8H-silicon carbide, uniaxial strain ε = +1.5% along [1-100] by HSE06+BSE → n at 589 nm including e–h interaction 2.733; vs experiment: unstrained SiC (hexagonal, P63mc): refractive index 2.75 (single crystal, at 413.3 nm, 298 K)
Cs2Mg2O7Si2 (space group P-31m, No. 162) by HSE06+BSE → n at 589 nm including e–h interaction 1.905
potassium iodate (space group Pmn21, No. 31) by HSE06+BSE → n at 589 nm including e–h interaction 2.084; vs experiment: KIO3 (P1): refractive index 1.8329 (single crystal, at 589.3 nm, middle principal value)
calcium magnesium oxide (space group Pmmn, No. 59), +0.8% (001) biaxial strain by HSE06+BSE → n at 589 nm including e–h interaction 1.958
BaMg3O4 (space group Cmmm, No. 65) by HSE06+BSE → n at 589 nm including e–h interaction 1.999
baddeleyite-type hafnia, applied [001]–[010] shear of +2.25% by G0W0+BSE → n at 589 nm including e–h interaction 2.203; vs experiment: HfO2 (monoclinic, P21/c): refractive index 2.01 (film, at 550 nm, spectroscopic ellipsometry)
CASN (space group P21, No. 4) by G0W0+BSE → n at 589 nm including e–h interaction 2.075
AgAlO2 (space group P63/mmc), +1% uniaxial strain along [0001] by HSE06+BSE → n at 589 nm including e–h interaction 2.476
rutile germania (space group P42/mnm, No. 136) by G0W0+BSE → n at 589 nm including e–h interaction 1.932; vs experiment: refractive index 2.016 (crystalline, 6-coordinated Ge, at 589 nm, mean over crystal directions if anisotropic)
ordered Cs0.25Rb0.25Li0.5I (space group Imm2, No. 44) by HSE06+BSE → n at 589 nm including e–h interaction 1.977
ordered In1.5Al0.5O3 (space group P-6m2, No. 187), +1.6% strain along the [11-20] axis, no transverse cell relaxation by G0W0+BSE → n at 589 nm including e–h interaction 2.008
wolframite-type GaTaO4 (space group P2/c), -0.5% uniaxial strain along [100] by HSE06+BSE → n at 589 nm including e–h interaction 2.266
rock-salt ZnO (space group Fm-3m) by HSE06+BSE → n at 589 nm including e–h interaction 2.212; vs experiment: ZnO (P63mc): refractive index 1.99 (powder, at 589 nm, average index)
O8Sr3Ta2 (space group R-3m, No. 166) by HSE06+BSE → n at 589 nm including e–h interaction 1.940
Al2GaN3 (space group Imm2, No. 44) by HSE06+BSE → n at 589 nm including e–h interaction 2.326; vs experiment: Al2GaN3 (alloy, P63mc): refractive index 2.174 (film, in the basal plane, prism coupling at 632.8 nm)
ordered Mg0.5Zn0.5O (space group R3m, No. 160), at a pressure of 6 GPa by HSE06+BSE → n at 589 nm including e–h interaction 1.996
CuAlSe2 (space group P42/m) by HSE06+BSE → n at 589 nm including e–h interaction 2.469; vs experiment: CuAlSe2 (chalcopyrite, I-42d): refractive index 2.6
ordered Mg0.75Zn0.25O (space group P4/nmm, No. 129), -0.75% (001) biaxial strain by HSE06+BSE → n at 589 nm including e–h interaction 1.905
LaBiO2S (space group P21/m) by HSE06+BSE → n at 589 nm including e–h interaction 2.656
AlLiO4Zn2 (space group I-42m, No. 121) by G0W0+BSE → n at 589 nm including e–h interaction 1.784
cubic diamond (carbon), uniaxial strain ε = -0.5% along [110] by HSE06+BSE → n at 589 nm including e–h interaction 2.518; vs experiment: unstrained C (diamond cubic, Fd-3m): refractive index 2.414 (single crystal, at 600 nm, spectroscopic ellipsometry)
magnesium selenide (space group P42/mnm, No. 136), +0.8% (100) biaxial strain by G0W0+BSE → n at 589 nm including e–h interaction 2.193; vs experiment: unstrained MgSe (phase not stated): refractive index 2.42 (at 589 nm)
orthorhombic magnesium silicon nitride (space group Pna21, No. 33), uniaxial strain ε = -1.2% along [100] by HSE06+BSE → n at 589 nm including e–h interaction 2.144
BaF4Pb (space group P4/mmm, No. 123) by HSE06+BSE → n at 589 nm including e–h interaction 1.851